Calculated properties

When antifluorite rubidium sulphide in Fm$\bar{3}$m, No. 225 (-3% biaxial strain in the (001) plane) is calculated with HSE06@PBE, the calculated lowest direct bandgap is 3.377 eV.
We ran WC on rhombohedral aluminium carbide in R$\bar{3}$m, No. 166 and found that its calculated lowest direct bandgap is 1.954 eV.
We ran DFT (PBE) on Hf$_3$SnO$_8$ in Amm2, No. 38 (+1.5% uniaxial strain along [001], other dimensions held) and found that its calculated lowest direct bandgap is 2.817 eV.
When ZnGaS$_2$Cl in P2/m, No. 10 is calculated with DFT (PBE), the calculated lowest direct bandgap is 1.005 eV.
When InB$_5$As$_6$ in Cm, No. 8 is calculated with HSE06@PBE, the calculated lowest direct bandgap is 1.709 eV.
We ran GLLB-SC on zinc-blende BP in F-43m (-0.5% uniaxial strain along [111]) and found that its calculated lowest direct bandgap is 4.031 eV. In experiments on BP (F-43m), the smallest direct gap is 4.25 eV (film, photo- and electroreflectance).
We ran hybrid DFT (HSE06) on Al3V3N8 in R-3m and found that its calculated lowest direct bandgap is 1.307 eV.
When ordered Sc$_{0.25}$Al$_{0.25}$Ga$_{0.5}$N in Pm, No. 6 is calculated with HSE06+D3(BJ)-ATM, the calculated lowest direct bandgap is 3.796 eV.
We ran GW (G0W0@PBE) on fluorite calcium fluoride (-2.4% biaxial strain in the (001) plane) and found that its calculated lowest direct bandgap is 11.02 eV. In the lab, unstrained CaF2 (fluorite, Fm-3m) shows a smallest direct gap of 11.7 eV (single crystal, Γ15-Γ1 interband transition, above exciton peak, reflection spectra).
We ran WC on SrZn$_2$As$_2$ in P$\bar{3}$m1, No. 164 (on the lattice of SrMn2As2) and found that its calculated lowest direct bandgap is 0.386 eV.
When B$_2$NP in R3m, No. 160 (-0.75% biaxial strain in the (0001) plane) is calculated with HSE06@PBE, the calculated lowest direct bandgap is 2.295 eV.
When ordered Ba$_{0.5}$Ca$_{0.5}$SnO$_3$ in P4/mmm, No. 123 is calculated with PBE0@PBE, the calculated lowest direct bandgap is 3.942 eV.